Within HSE03, rhombohedral NaLiNb2O6 (R3) is found to have a theoretical lowest direct bandgap of 4.409 eV.

Within PBE0, tetragonal CuTl5Se8 (P-42m) is found to have a theoretical lowest direct bandgap of 0.834 eV.

Within HSE06, a 2D form of Al2SeS (biaxial strain ε∥ = +0.75%) is found to have a theoretical lowest direct bandgap of 3.499 eV.

molybdenum trioxide-II (under uniaxial strain of +1% in the [010] direction) was studied in HSE06@PBE, where its theoretical lowest direct bandgap equals 4.176 eV. In the lab, MoO3 (orthorhombic alpha-MoO3, Pnma) shows a smallest direct gap of 3.2 eV (nanostructure, diffuse reflectance spectroscopy).

hexagonal SiSn (P6_3mc) was studied in B3LYP, where its theoretical lowest direct bandgap equals 1.354 eV.

Within non-SCC DFTB (tight binding), w-boron nitride ((0001) in-plane biaxial strain of +1.5%) is found to have a theoretical lowest direct bandgap of 8.399 eV. Experimentally, BN (hexagonal (h-BN), P63/mmc) has a smallest direct gap of 6.4 eV (film, 300 K, photocurrent spectroscopy).

Within PBEsol, MgCdSnGeO6 (R3) (-1.5% biaxial strain in the (0001) plane) is found to have a theoretical lowest direct bandgap of 1.744 eV.

Within HSE06@PBE, orthorhombic barium metaplumbate (BaPbO3) (Imma) is found to have a theoretical lowest direct bandgap of 0.502 eV.

Within HSE06@PBE, cubic potassium hexachlorohafnate is found to have a theoretical lowest direct bandgap of 5.649 eV.

Within HSE06@PBE, rhombohedral alumina (Al2O3) (R3m) (under uniaxial strain of -1.2% in the [0001] direction) is found to have a theoretical lowest direct bandgap of 6.022 eV. In the lab, unstrained Al2O3 (α (corundum), R-3c) shows a band gap of 9.0 eV (approximate value).

monoclinic lutetium tantalate (LuTaO4) (P2_1) was studied in LDA, where its theoretical lowest direct bandgap equals 3.301 eV.

trigonal InGa3Al2P6 (P3m1) was studied in WC, where its theoretical lowest direct bandgap equals 0.945 eV.